Simulation summary

AgCuS (Cmcm), -3.6% biaxial strain in the (010) plane
functional: PBE
a-axis lattice constant: 3.831 angstrom
lattice constant b: 7.049 angstrom
c: 8.164 angstrom
calculated density: 6.131 g/cc
average distance from each atom to its closest neighbor: 2.336 angstrom
minimum first-shell distance around Ag: 2.443 angstrom
measured: AgCuS (Cmcm): a = 4.06, b = 6.66, c = 7.99 Å (diffraction, on the paper's own axes); unstrained AgCuS (stromeyerite, Cmcm): density = 6.26 g/cm³ (from X-ray cell)

IrRh₄Al₅ (P4/m)
functional: PBEsol
a-axis lattice constant: 6.654 angstrom
c: 2.977 angstrom
calculated density: 9.309 g/cc
average distance from each atom to its closest neighbor: 2.573 angstrom